compound	space group	system	functional	remark	result	measured
TlPd<sub>2</sub>Se<sub>3</sub>	P-3m1	-	DFT (r2SCAN)	-	electron mass (in the ab plane) 0.27 m_e; electron mass (along c) 0.52 m_e	-
Sc<sub>2</sub>PtCu	Fm-3m	-	DFT (r2SCAN)	-	states at the Fermi level 0.59 per eV per atom	-
Mn<sub>3</sub>Al<sub>2</sub>Si<sub>3</sub>	P-1	-	DFT (r2SCAN)	-	resistivity times mean free path along worst axis 83.9 ×10⁻¹⁶ Ω m²	-
TlCeCuSe3	Cmcm	-	r²SCAN+rVV10	-	volume 26.0 Å³/atom	-
PuMn<sub>2</sub>Si<sub>2</sub>	I4/mmm	-	DFT (r2SCAN)	-	electrons per atom (filled shells, Pu 6d) 2.8; band centre from the Fermi level (filled shells, Pu 6d) -3.29 eV; electrons per atom (filled shells, Pu 5f) 5.3; band centre from the Fermi level (filled shells, Pu 5f) -1.23 eV; electrons per atom (filled shells, Mn 3d) 5.6; band centre from the Fermi level (filled shells, Mn 3d) -2.86 eV	-
SrLaCuS<sub>3</sub>	Pnma	-	hybrid DFT (HSE06)	-	calculated least direct gap 1.97 eV; calculated band gap with spin-orbit coupling 1.97 eV	SrLaCuS3 (alloy, Pnma): band gap 1.86 eV (diffuse reflectance)
CrCuAu6	P4/mmm	-	DFT (r2SCAN)	-	plasma frequency 5.62 eV; rms Fermi velocity 8.52 ×10⁵ m/s; resistivity times mean free path 14.3 ×10⁻¹⁶ Ω m²; lowest plasma frequency 5.32 eV; highest plasma frequency 5.76 eV; resistivity times mean free path along best axis 14.0 ×10⁻¹⁶ Ω m²	-
RbDy<sub>2</sub>CuS<sub>4</sub>	Cmcm	-	hybrid DFT (HSE06)	4f levels left out	calculated band gap 1.95 eV	-
Na<sub>2</sub>InSbSe<sub>4</sub>	P2/m	121Sb Mössbauer spectrum	r²SCAN+rVV10	-	isomer shift against InSb (Sb) -8.56 mm/s; quadrupole coupling (Sb) -0.51 mm/s; field gradient Vzz (Sb) 1.17 ×10²¹ V/m²; field gradient's asymmetry (Sb) 0.44	-
NaBa<sub>3</sub>RhO<sub>6</sub>	R-3c	-	DFT (r2SCAN)	-	magnetic moment 0.18 μB/atom	-
Co<sub>2</sub>NiGa<sub>4</sub>	I4/mmm	-	DFT (r2SCAN)	-	resistivity times mean free path along worst axis 14.0 ×10⁻¹⁶ Ω m²	-
Rb<sub>3</sub>Rh<sub>2</sub>O<sub>4</sub>	Cmcm	-	DFT (r2SCAN)	-	mean Bader basin volume (Rb) 24.9 Å³; mean Bader basin volume (Rh) 18.9 Å³; mean Bader basin volume (O) 14.1 Å³	-
Mn<sub>3</sub>In<sub>2</sub>Sb<sub>3</sub>O<sub>14</sub>	C2/m	-	r²SCAN+U	-	nearest neighbours (Mn–O) 1.93 Å; nearest neighbours (Sb–O) 1.93 Å; nearest neighbours (In–O) 2.16 Å	-
K2SrNi(NO2)6	Fm-3	-	r²SCAN+U	-	bulk over shear modulus 2.03; longitudinal sound speed 4.67 km/s; transverse sound speed 2.55 km/s; mean sound speed 2.84 km/s; Debye temperature 359 K; minimum lattice thermal conductivity 0.98 W/(m K)	-
Sc<sub>3</sub>SnCN	P-3m1	-	DFT (r2SCAN)	-	volume 15.8 Å³/atom	-
Nb<sub>5</sub>Sb	Cmmm	-	DFT (r2SCAN)	-	interband ε2 (3 eV) 20; interband ε2 (5 eV) 14	-